Calculated properties

formula & symmetry & system & expt. & functional & remark & volume per atom [Å³/atom] \\
\hline
monoclinic GeSi3 & #8 & uniaxial [001] strain of -1% & - & Tersoff (force field) & - & 23 \\
monoclinic Zr2Hf3C5 & #12 & uniaxial [001] strain of -0.8% & - & PET-OMat-S (machine-learned potential) & - & 13 \\
ZnTe & F-43m & - & volume 28.22 Å³/atom (diffraction) & r2SCAN & - & 28 \\
Pt2Ge & Pnma & - & - & r2SCAN & - & 16 \\
orthorhombic Al8MoTi3 & #38 & uniaxial [100] strain of -1.5% & - & PBEsol & - & 15 \\
Zn2SeTe & P3m1 & -1% biaxial strain in the (10-10) plane & - & PBE & - & 26 \\
tetragonal AgLi5O2S & #123 & uniaxial [100] strain of -1.5% & - & PBEsol & - & 13 \\
monoclinic ZnMgO2 & #5 & - & - & rigid-ion Morse (force field) & - & 9 \\
tetragonal La2SbF2Cl & #99 & - & - & PET-MAD-S 1.6 (machine-learned potential) & - & 22 \\
rhombohedral V2CSi & #166 & - & - & PBEsol & - & 11 \\
rhombohedral IGZO & #160 & - & - & LDA & - & 11 \\
monoclinic Sn3SiO8 & #10 & under an applied pressure of 10 GPa & - & PBEsol & - & 11 \\
monoclinic titanium orthosilicate & #5 & (010) biaxial strain, ε = +1% & - & MACE-MPA-0 (machine-learned potential) & - & 16 \\
orthorhombic W6Ta & #69 & (010) biaxial strain, ε = +2% & - & EAM (force field) & - & 16 \\
Sn2GeSi & R3m & - & - & r2SCAN+rVV10 & - & 28 \\
Fe3Co5 & Pmm2 & +1.6% biaxial strain in the (010) plane & - & PBEsol & doubtful & 10 \\
bcc titanium & - & - & volume 17.68 Å³/atom (298 K, diffraction) & r2SCAN & - & 17 \\
Mg6ZnO7 & R-3m & - & - & MACE-MPA-0 (machine-learned potential) & - & 10 \\
trigonal PtKS6I & #163 & - & - & PBEsol & - & 27 \\
orthorhombic HgCdPCl & #25 & (010) biaxial strain, ε = -2.4% & - & PBE+D3(BJ) & - & 27 \\
cubic AuV6Si & #200 & - & - & MACE-MPA-0 (machine-learned potential) & - & 14 \\
Cu2AlGaS4 & I-4 & - & - & SevenNet-l3i5 (machine-learned potential) & - & 19 \\
rhombohedral PtNiF6 & #148 & (0001) biaxial strain, ε = +1.5% & unstrained PtNiF6 (R-3): volume 12.00 Å³/atom (diffraction) & LDA & - & 11 \\
tetragonal bismuth scandate & #99 & under an applied pressure of 8 GPa & BiScO3 (C2) at ambient pressure: volume 13.73 Å³/atom (diffraction) & PBEsol & - & 13 \\